DFT results

crystal  space group  case  method  remark  result  measured
Fe3Ga  Pm-3n  -  DFT (r2SCAN)  -  net moment 1.87 μB per atom  -
Hg2Mg3S4Se  R3m  +1.5% shear strain between [11-20] and [0001]  hybrid DFT (HSE06)  -  calculated band gap 1.51 eV  -
ordered Sn0.625Ge0.375O  P4mm  +2.4% biaxial strain in the (001) plane  LAK  -  calculated band gap 1.02 eV  -
beta-tungstic oxide  Pbcn  +3.6% uniaxial strain along [001]  hybrid DFT (HSE06)  doubtful  hole mass (harmonic mean over directions) 1.540 m_e  -
SnCd4Se4Te  R3m  +0.8% biaxial strain in the (0001) plane  DFT (r2SCAN)  -  volume 24.9 Å³ per atom  -
magnesium hafnate  P4mm  -  r2SCAN+D3(BJ)  -  energy of formation -3.19 eV per atom  -
V3AuN  Pm-3m  -  DFT (PBEsol)  -  density 10.00 g/cm³; mean distance to the nearest neighbour 2.124 Å; lattice constant a 3.923 Å; mean distance from the V site to its 2 nearest neighbours 1.962 Å  a = 3.962 Å
AgAu3Al4O8  Imm2  -  DFT (r2SCAN)  -  calculated smallest direct gap 0.986 eV  -
HgPbSe  P4/nmm  -  hybrid DFT (HSE06)  -  calculated band gap 0.00 eV  -
Cr3C2  P4/mbm  +0.5% biaxial strain in the (110) plane  DFT (r2SCAN)  -  lattice constant a 5.210 Å; lattice constant c 3.112 Å; density 7.077 g/cm³; mean distance to the nearest neighbour 1.940 Å; shortest distance from Cr to its first shell of neighbours 2.110 Å; longest distance from Cr to its first shell of neighbours 2.211 Å  unstrained Cr3C2 (Pnma): density 6.74 g/cm³ (X-ray)
ordered Ga0.5Al0.5N  Cm  +1.5% biaxial strain in the (100) plane  GLLB-SC  -  calculated smallest direct gap 4.313 eV  -
Sn4HfZr3S12  Pm  -  DFT (LDA)  doubtful: it includes the strain energy of another functional's geometry  energy of formation -1.31 eV per atom  -
TiCr2S6  C2/m  -0.75% uniaxial strain along [010]  rVV10  -  density of states within about 0.2 eV of the Fermi level 0.470 states/eV per atom; spin polarisation near the Fermi level 67.94 %; largest spin moment on one atom 2.257 μB; energy relative to the unstrained cell 0.376 meV/atom; uniaxial stress, positive in tension -0.824 GPa  -
Fe3Pt2Pd3  P-4m2  on the lattice of Fe3Pt2Ni3  DFT (r2SCAN)  -  mean distance to the nearest neighbour 2.586 Å; mean distance from the Pd site to its 12 nearest neighbours 2.608 Å  -
Rb2CaBr2I2  I4/mmm  on the lattice of Rb2CaCl2I2  DFT (PBEsol)  -  elastic constant C33 34.75 GPa; elastic constant C44 2.00 GPa; Poisson's ratio (Hill average) 0.353  -
TaWB  P4/mbm  -  DFT (LDA)  -  energy of formation -0.46 eV per atom  -